[r2SCAN meta-GGA] LiGdCl4 (I4_1/a) (remark: the magnetic order is undecided): net magnetic moment μ = 1.17 μB/atom
[r²SCAN, averaged at 300 K] SrZnO2 (Pnma): avg. mh* = 2.214 m0
[PBEsol with the coupling to phonons] PdAsH (Imma): electronic specific heat coefficient γ = 2.99 mJ/(mol K²)
[r²SCAN+rVV10] CsTlTeS2 (Cmc21): net magnetic moment μ = 0.00 μB/atom
[r²SCAN+rVV10] Cu2Te (P-3m1): net magnetic moment μ = 0.00 μB/atom
[r2SCAN meta-GGA] CaPt4Ge12 (Im-3): calculated density = 8.66 g cm⁻³, atomization energy per atom = 4.52 eV per atom, electronic DOS g(EF) = 0.473 per eV per atom
[r²SCAN+rVV10] LaTe3 (Cmcm): net magnetic moment μ = 0.00 μB/atom
[PBEsol with the coupling to phonons] Tc6CoGe (P-6m2): electronic specific heat coefficient γ = 27.54 mJ/(mol K²)
[r²SCAN+rVV10] PdTiS2 (P3m1): net magnetic moment μ = 0.00 μB/atom
[r2SCAN meta-GGA] wurtzite GaN (P63mc): volume = 11.4 Å3/atom [measured: volume = 11.52 Å³/atom (diffraction)]
[r2SCAN meta-GGA] NaCa2IO6 (P21/c): computed direct gap Eg^dir = 3.85 eV
[DFT (PBEsol)] MgCuAl (F-43m): net magnetic moment μ = 0.00 μB/atom
[strained cells' stresses (r²SCAN+rVV10)] LiNbCl6 (R-3), temperature: 900, bands: hse06, carriers: holes, doping: 19: longitudinal elastic modulus (AMSET input) = 40 GPa
[r2SCAN meta-GGA] Na4Al3Ge3O12Cl (P-43n): hydrostatic piezoelectric coefficient dh = 0.0 pC/N, max. piezoelectric shear coefficient d_shear = 6.7 pC/N, maximum thickness-shear mode (TSM) coupling k² = 3.0 %
[r2SCAN meta-GGA] Sc5MgCoRu (Cm): volume = 20.1 Å3/atom
[scattering in proportion to the density of states in r²SCAN with spin-orbit coupling] HfOS (R-3m), temperature: 300, doping: 20: n-type Seebeck coefficient S (n = 10²⁰ cm⁻³, T = 300 K, scattering rate ∝ DOS) = -244 uV/K, thermopower at p = 10²⁰ cm⁻³ and T = 300 K with a scattering rate proportional to the density of states = 213 uV/K